Compound & Space group & Case & Theory & Volume [Å³ per atom] & lab value \\
\hline
NbW & Fd-3m & - & PET-OMat-S (machine-learned potential) & 17.1 & - \\
ordered AlP$_{0.25}$As$_{0.75}$ & R3m, no. 160 & - & GFN1-xTB (tight binding) & 21.6 & - \\
Co$_{4}$Ir & I4/m, no. 87 & - & PET-OMat-S (machine-learned potential) & 11.7 & - \\
Ni3InSi2 & P6/mmm & - & LDA & 13.3 & - \\
HfMg$_{2}$O$_{4}$ & C2/m, no. 12 & (100) plane strained biaxially by -1.5% & PBEsol & 12.6 & - \\
AgYSeS & P3m1, no. 156 & - & CHGNet 0.3.0 (machine-learned potential) & 25.2 & - \\
AgCs$_{2}$I & P4/mmm, no. 123 & - & r2SCAN & 47.1 & - \\
MoNbB$_{2}$ & Pmc2$_{1}$, no. 26 & - & LDA & 10.5 & - \\
PdSbAs & Pmn2$_{1}$, no. 31 & (001) plane strained biaxially by +0.8% & r2SCAN+SOC & 21.6 & - \\
PbS & F-43m & - & N12-SX & 36.0 & PbS (Fm-3m): volume 26.15 Å³/atom (diffraction) \\
Zn$_{4}$Hg$_{3}$CdTe$_{8}$ & P3m1, no. 156 & - & PBEsol & 31.1 & - \\
ordered ZnS$_{0.5}$Te$_{0.5}$ & P3m1, no. 156 & (11$\bar{2}$0) plane strained biaxially by -1.2% & HSE06 & 24.0 & - \\
Ni$_{2}$PtCoFe$_{2}$ & P4mm, no. 99 & (110) plane strained biaxially by -0.8% & r2SCAN & 11.9 & - \\
BaPdAg2 & R-3m & - & BEEF-vdW & 27.4 & - \\
Cu$_{2}$CoPt$_{6}$W$_{3}$ & Cmmm, no. 65 & - & PBEsol & 14.2 & - \\
Pb$_{3}$Mg$_{2}$S$_{3}$Se$_{2}$ & R$\bar{3}$m, no. 166 & (10$\bar{1}$0) plane strained biaxially by +2% & r2SCAN & 24.7 & - \\
wurtzite GaP & P63mc & - & PBEsol & 20.1 & GaP (F-43m): volume 20.24 Å³/atom (diffraction) \\
SnZr$_{2}$ & P4/nmm, no. 129 & - & PBEsol & 22.2 & - \\
PtRh$_{2}$Co & I$\bar{4}$m2, no. 119 & - & SevenNet-l3i5 (machine-learned potential) & 13.9 & - \\
Heusler ScCu2In & Fm-3m & -2% biaxial strain in the (001) plane & r2SCAN+D3(BJ)-ATM+SOC & 15.6 & unstrained ScCu2In (Fm-3m): volume 16.09 Å³/atom (diffraction) \\
Ag2Ga2GeO6 & C2/m & - & SCAN & 12.6 & - \\
HfTe$_{2}$ & P6$_{3}$mc, no. 186 & - & optB88-vdW & 32.3 & - \\
NiCoGe$_{4}$ & R$\bar{3}$m, no. 166 & pressure: 7.5 GPa & PBEsol & 14.1 & - \\
Ti3In2Al & P4/mmm & - & r2SCAN & 18.0 & - \\
CuPd$_{2}$V & P4/mmm, no. 123 & - & vdW-DF-C09 & 13.3 & - \\
TaHfGe & I4/mmm, no. 139 & - & PBEsol & 17.9 & - \\
Ca$_{5}$SrS$_{6}$ & C2/m, no. 12 & - & PBEsol & 23.1 & - \\
Sn$_{2}$HfS$_{6}$ & R$\bar{3}$, no. 148 & - & optPBE-vdW & 24.2 & - \\
AuGeAs & R3m, no. 160 & - & r2SCAN & 24.2 & - \\
Zr2TaSn & Cmcm & - & r2SCAN & 21.0 & - \\
Sc$_{3}$PS$_{2}$ & C2/m, no. 12 & - & BEEF-vdW & 18.3 & - \\
In4GaAs3Sb2 & R3m & +1% biaxial strain in the (11-20) plane & r2SCAN+rVV10 & 29.9 & - \\